ZrAg$_4$(110) surface (I4/m, #87) (4.6 Å thick layer) was studied in r²SCAN, where its calculated E$_g$ equals 0.0 eV.
A (010)-oriented film of HfZr$_3$Nb (~14 Å thick, indexed on the ordered crystal's axes, outermost Zr replaced by Sc) was studied in r²SCAN, where its calculated E$_g$ equals 0.0 eV.
A W dopant on a Mo site (WMo) (site 2 of 2) in Y$_3$MoO$_6$ (R$\bar{3}$, #148) (sublattice concentration 1/4) was studied in HISS (remark: doubtful: the cells may be in different spin or electronic states, so their differences needn't come from the stated change), where its net μ$_{spin}$ per cell equals 6 μB.
Within vdW-DF2, the (11$\bar{2}$0) facet of strontium telluride (SrTe) (P6$_3$/mmc, #194) (11.5 Å thick layer) is found to have an EA of 2.7 eV. Experiment gives SrTe (Fm-3m) an electron affinity of 2.4 eV (temperature dependence of conductivity and thermionic emission).
Within rVV10, HfVS$_2$Se$_2$ (Cm, #8) is found to have a DOS within ~0.4 eV of E$_F$ of 0.518 states/eV per atom, a degree of spin polarisation around E$_F$ of 74.25 % and a largest local magnetic moment (spin contribution) of 1.159 μB.
Within DFT-LDA, ScIn$_3$S$_6$ (P2$_1$/m, #11) is found to have a hole eff. mass (directional harmonic avg.) of 1.131 m0.
NbAuAl(11$\bar{2}$0) surface (P6$_3$/mmc, #194) (8.8 Å thick layer) was studied in GGA-PBEsol, where its work function φ equals 4.7 eV.
LaZn$_2$GeN (Cmcm, #63) was studied in optPBE-vdW, where its volume equals 17 Å³/atom.